DFT results

| Crystal | Symmetry | Case | experiment | Functional | Remark | Result |
|---|---|---|---|---|---|---|
| Zn3TcZr4 | P4/mmm, no. 123 | - | - | r2SCAN | - | root-mean-square band velocity at EF 3.66 10⁵ m/s; ħω_p,a 3.33 eV; plasma frequency ωp along b 3.33 eV; Drude plasma frequency for E ∥ c 1.92 eV |
| CuMnInSe3 | Cm | - | - | HSE06, on the structure from r2SCAN+rVV10, of the electrons alone, at long wavelengths | - | refractive index n (HSE06) 2.644; optical birefringence from the HSE06 hybrid functional 0.050 |
| RbCrV2O7 | P2/c | (100) surface | - | r2SCAN+U | may be polar | γ_surf 1.05 J/m^2 |
| titanium monophosphide | P6_3/mmc, no. 194 | - | - | phonons alone in r2SCAN, at 300 K | - | r2SCAN electron mean free path at room temperature, including any spin-orbit correction 8.5 nm; resistivity due to phonon scattering at room temperature, calculated with the r2SCAN functional and any correction for spin-orbit interaction 27.61 μΩ-cm |
| Hf3Si2 | P4/mbm | (210) surface | - | r2SCAN+rVV10 | - | γ_surf 2.63 J/m^2 |
| AgPt2Se2S2 | P2/m | - | - | HSE06 | - | calculated minimum direct band gap 1.04 eV |
| PdBa3Na2 | Cmmm, no. 65 | - | - | r2SCAN | - | mass density 3.27 g/cm³; E_compound − E_competing phases 27 meV per atom; cohesion energy 2.29 eV atom⁻¹; total DOS at the Fermi energy 0.62 per eV per atom |
| ScIn2Se4 | R-3m | - | - | vdW-DF-cx | - | net spin moment 0.00 μ_B/atom |
| TcNiBi2O6 | C2/c, no. 15 | - | - | r2SCAN+U | the magnetic order is undecided | net spin moment 0.10 μ_B/atom |
| MoV3O6 | R3, no. 146 | - | - | r2SCAN | - | shear modulus 88 GPa; tensile modulus 232 GPa |
| GaInAg2Te4 | I-4, no. 82 | - | AgGa0.5In0.5Te2 (alloy, I-42d): band gap 1.14 eV (film, optical absorption) | HSE06+D3 | - | calculated minimum direct band gap 1.27 eV; mass density 6.15 g/cm³; E_compound − E_competing phases 2 meV per atom |
| Zn10LaCa | Pmmm, no. 47 | - | - | r2SCAN | - | bulk elastic modulus 77 GPa |
| FeB-type zirconium monosilicide | - | - | - | r2SCAN | - | shear modulus 99 GPa; tensile modulus 243 GPa |
| GaPSe2S2 | C2 | - | - | HSEsol | - | calculated minimum direct band gap 2.93 eV; mass density 3.74 g/cm³; E_compound − E_competing phases 6 meV per atom |
| ScBiS3 | P2_1/m, no. 11 | - | - | r2SCAN+D4 | - | shear modulus 19 GPa; tensile modulus 49 GPa |
| SnHfSc | P4/nmm, no. 129 | - | - | r2SCAN, with independent particles | - | film extinction coefficient at 248 nm 1.97; real part of the film's complex refractive index at 248 nm 2.28 |
| InAl(BO3)2 | R-3 | - | - | r2SCAN | - | r2SCAN-BTE phonon thermal conductivity at room temperature, maximised over all directions 20.17 W/(m·K) |
| chalcopyrite Ga0.5Al0.5As | I-42d, no. 122 | temperature: 300, grain: 20 | Ga0.5Al0.5As (alloy, F-43m): thermal conductivity 11 W/(m K) (alloy) | Boltzmann equation in the hybrid HSE06 | - | average κL at room temperature (HSE06, BTE) 40.30 W/(m·K); HSE06-BTE phonon thermal conductivity at room temperature, minimised over all directions 39.15 W/(m·K); ratio of κL along the most conductive direction to that along the least conductive at room temperature (Boltzmann transport, HSE06) 1.04; mean frequency-normalised phonon linewidth at room temperature from HSE06 Boltzmann transport 0.36 %; coherence fraction κC/κL at room temperature (HSE06, BTE) 0.54 %; average lattice thermal conductivity at room temperature for a grain size of 20 nm (HSE06) 4.99 W/(m·K) |
| chalcopyrite-type zinc tin antimonide | - | temperature: 300 | thermal conductivity 4.1 W/(m K) (polycrystal, 85% dense, 295 K, less the electrons' part, laser flash) | Boltzmann equation in r2SCAN | - | isotropic average of the lattice thermal conductivity at room temperature at the r2SCAN level 12.42 W/(m·K); lattice thermal conductivity along the least conductive direction at room temperature (BTE, r2SCAN) 12.19 W/(m·K); r2SCAN Boltzmann-transport lattice thermal conductivity anisotropy (highest/lowest direction) at room temperature 1.03; mean fractional phonon linewidth at room temperature from r²SCAN Boltzmann transport calculations 0.80 %; wave-like tunneling fraction of the lattice thermal conductivity at room temperature from the Boltzmann transport equation with r2SCAN 1.26 % |
| SrPd3P2 | C2/m | - | - | r2SCAN | - | net spin moment 0.00 μ_B/atom |
| NbNa2RbO4 | I-42m, no. 121 | - | - | r2SCAN | - | net spin moment 0.00 μ_B/atom |
| Cd2Ge2AsP3 | C2 | - | - | HSE06 | - | calculated bandgap 1.35 eV |
| cesium tungstate | Pnma, no. 62 | - | - | r2SCAN+rVV10 | - | mass density 5.38 g/cm³; E_compound − E_competing phases -113 meV per atom; cohesion energy 5.43 eV atom⁻¹ |
| Ga5CoSc3 (122) surface | Amm2, no. 38 | - | - | r2SCAN | - | γ_surf 1.47 J/m^2 |